Computed values

[GGA-PBEsol] Ce2 Fe1 Ge4 in Amm2, +1% [100] uniaxial strain: volume = 19.5 Å³/atom
[DFT-LDA] Cr1 Ir7 in Fm-3m, biaxially strained by +3% in the (111) plane: mean in-plane stress, positive in tension = 21.33 GPa
[GGA-PBEsol] Bi1 Sc1 Zr1 in P4/nmm: elastic constant C33 = 158.1 GPa, elastic constant C44 = 27.39 GPa, Poisson's ratio (Hill average) = 0.344
[PET-OMAD-S (machine-learned potential)] Y4SeS3 in Cmmm (remark: without LO-TO splitting): top optical phonon = 323 cm-1
[HSE] Ba1 Bi2 Sc2 Se7 in R32: energy of formation = -1.15 eV/atom
[r²SCAN] B4 Cd1 Mg1 in Fmmm: volume = 10.3 Å³/atom
[r²SCAN-L] Al1 Cu1 Ni1 in Imma, P = 1.5 GPa: density of states within about 0.2 eV of the Fermi level = 0.506 states/eV per atom
[r²SCAN] Ge1 Pt2 Pu2 in P4/mbm (remark: not the ground state): density of states within about 0.2 eV of the Fermi level = 1.061 states/eV per atom, spin polarisation near the Fermi level = 63.91 %, largest spin moment on one atom = 4.705 μB
[DFT-LDA] In2 Mo1 O6 in I-42m: volume = 12.3 Å³/atom
[r²SCAN] Gd1 Mn1 Si1 in P4/nmm: net moment = 3.22 μB/atom; vs lab value: saturation moment per atom 1.667 μB (magnetisation)
[optB86b-vdW] Au1 Ga4 Pt3 Sr2 in P-4m2, biaxially strained by +1% in the (001) plane: density of states within about 0.2 eV of the Fermi level = 0.491 states/eV per atom
[PET-OMat-S (machine-learned potential)] Mn1 Na2 O4 Rb1 in I-4: shear modulus (Hill average) = 10.58 GPa, Young's modulus (Hill average) = 29.13 GPa, elastic constant C11 = 53.39 GPa, elastic constant C12 = 25.06 GPa, elastic constant C13 = 34.79 GPa, elastic constant C33 = 65.67 GPa
[GGA-PBEsol] Au5 Ge1 Pb1 in P4/mmm (remark: without LO-TO splitting): top optical phonon = 173 cm-1
[PBEsol+DMFT] Cl2 O1 Ru1 in Immm, P = 6 GPa: calculated band gap = 0.00 eV
[DSH] AgC4N3 (silver tricyanomethanide) in Ima2: calculated band gap = 6.07 eV
[r²SCAN] Pt4Ni3Sn in I4/mmm, spins ferromagnetic (remark: doubtful): volume = 14.2 Å³/atom